DFT results

Formula  Symmetry  Case  Theory  Remark  Result  experimental value
VMoF₆Cl₂  Fm-3m  -  PET-OMat-S (machine-learned potential)  not the ground state  lowest optical phonon at the zone centre (negative if imaginary) 73.47 cm⁻¹  -
Heusler MnNi2Sn  Fm-3m  -1% uniaxial strain along [110]  PBEsol  -  net magnetic moment 0.98 μB/atom  unstrained MnNi2Sn (L2_1 Heusler, Fm-3m): saturation moment per atom 0.995 μB
Al₂Ga₂P₃As  Pm  +3.6% (100) biaxial strain, out-of-plane dimension fixed  PBEsol  -  mean distance to the nearest neighbour 2.411 Å; shortest distance from Al to its first shell of neighbours 2.415 Å; longest distance from Al to its first shell of neighbours 2.463 Å  -
CdI2-type MgI₂  -  (0001) in-plane biaxial strain of +2.4%  vdW-DF2  without LO-TO splitting  highest zone-center phonon frequency 243 cm-1  -
SnGeSeTe  R3m  -  PBEsol  -  formation energy -0.26 eV/atom  -
PbVCO  P3m1  +0.75% shear strain between [1-100] and [0001]  PBE  -  density of states at the Fermi level 0.219 states/eV per atom; mean Fermi velocity 4.873 10⁵ m/s; energy relative to the unstrained cell 0.011 meV/atom; shear stress 0.044 GPa  -
ZnSnCd₂O₄  Amm2  pressurized to 4 GPa  PBE+D3(BJ)  -  density 7.382 g/cm³; mean distance to the nearest neighbour 2.146 Å; shortest distance from O to its first shell of neighbours 2.030 Å  -
Ba2TiO4  I4/mmm  -  PBE  -  lowest optical phonon at the zone centre (negative if imaginary) -168.4 cm⁻¹; mean electronic relative permittivity 5.189; long-wavelength refractive index (mean over directions) 2.278  Ba2TiO4 (P21/c): refractive index 1.891 (at 589 nm, least principal value)
CaCNP  R3m  -  r²SCAN  -  volume 20.0 Å³/atom  -
AgH₂AlCO₅  Imma  in the NaH₂AlCO₅ lattice  LDA  -  mean distance to the nearest neighbour 1.338 Å; mean distance from the Ag site to its 6 nearest neighbours 2.392 Å  -
SnCl4  P2/c  -  GLLB-SC  -  theoretical band gap 4.46 eV  -
NbCr₃Cu₂O₈  P6₃mc  -  r²SCAN  -  net magnetic moment 0.64 μB/atom  -
VTaCSi  R3m  -1% uniaxial strain along [0001]  PBE  -  mean transverse strain 0.376 %  -
InN  -  -  PBEsol  without LO-TO splitting  highest zone-center phonon frequency 562 cm-1  InN (F-43m): highest zone-centre phonon 457 cm⁻¹ (film, Raman scattering)
CrVO4-type PVO₄  Cmcm  ISPIN = 1  rSCAN  -  density of states within about 0.4 eV of the Fermi level 0.735 states/eV per atom  -
RuSi₂  Fm-3m  in the CoSi₂ lattice  optB88-vdW  -  density of states within about 0.2 eV of the Fermi level 0.615 states/eV per atom; mean Fermi velocity 6.343 10⁵ m/s  -